Simulation summary

cubic perovskite AlLaO3, under uniaxial strain of +3% in the [110] direction, other dimensions fixed by PBE0@PBE -> calculated minimum direct band gap 5.752 eV; vs expt.: unstrained AlLaO3 (R-3c): band gap = 5.6 eV (single crystal, optical measurement)
SnSTe (P-6m2) by PBE+D3(BJ) -> D_calc 6.113 g/cm3, avg. NN distance rNN 2.863 angstrom, unit-cell parameter a 3.615 angstrom, c 13.37 angstrom, average distance from the Sn site to its 6 nearest neighbors 2.863 angstrom
YFeS3 (Pm-3m, #221) by GGA-PBEsol -> D_calc 4.503 g/cm3, avg. NN distance rNN 2.416 angstrom, unit-cell parameter a 4.462 angstrom, average distance from the Fe site to its 6 nearest neighbors 2.231 angstrom
Sr3Si2P4 (C2/c, #15), keeping the Sr3Si2As4 lattice by PBEsol+D3 -> direction-averaged hole mass mh (harmonic mean) 1.367 m_e
LuScTa2O8 (P2, #3) by HSE (remark: doubtful) -> calculated band-gap energy 1.68 eV
ordered W0.5Mo0.5O3 (Cmm2, #35), uniaxially strained by -1% along [100] by GGA-PBE -> maximum first-shell O–neighbour separation r_max 1.815 angstrom, avg. transverse strain εT 0.365 %
YGaP2 (P-4m2, #115) by GGA-PBE (remark: doubtful: the gap is so narrow that the bands may be inverted) -> average electron effective mass 0.39 m_e
WTi3Si4 (Pmm2, #25) by TPSS (remark: doubtful: it includes the strain energy of another functional's geometry) -> ΔHf -0.43 eV per atom
CdSeO3 (Pnma), +2.4% biaxial strain in the (010) plane by PET-OMAD-S (machine-learned potential) -> strain energy Es 5.527 meV/atom, avg. in-plane stress (+ = tension) 2.712 GPa
InBAlN3 (P21, #4), uniaxially strained by -2.4% along [010] by GGA-PBEsol -> unit-cell parameter a 5.351 angstrom, unit-cell edge length b 4.721 angstrom, c 5.352 angstrom, D_calc 5.511 g/cm3, avg. NN distance rNN 1.730 angstrom, shortest B–X distance (X in the first shell) 1.583 angstrom
ZrAl8 (I4/mmm, #139) by PET-OMat-S (machine-learned potential) -> lowest zone-center optical phonon frequency (negative if imaginary) 105.9 cm-1
magnesium orthogermanate (P-3m1, #164), -1% biaxial strain parallel to (0001) by GGA-PBEsol -> calculated minimum direct band gap 3.307 eV; vs expt.: Mg2GeO4 (spinel, Fd-3m): optical gap = 5.1 eV (film, spectroscopic ellipsometry)
tetragonal perovskite BTO, -1% biaxial strain parallel to (001) by GGA-PBEsol -> static relative permittivity 189.7; vs expt.: unstrained BaTiO3 (P4mm): static permittivity = 1200 (at 3 GHz)
ordered Ga0.5Al0.5P (R3m, #160), +1.2% biaxial strain parallel to (0001) by DFT-LDA -> volume 20.2 Å^3/atom
SrZn5 (P6/mmm), on the lattice of CaZn5 by GGA-PBEsol -> density of states within about 0.2 eV of the Fermi energy 0.348 states/eV per atom
TiMoTe4, 2D sheet by rev-vdW-DF2 (remark: doubtful) -> work function φ 4.99 eV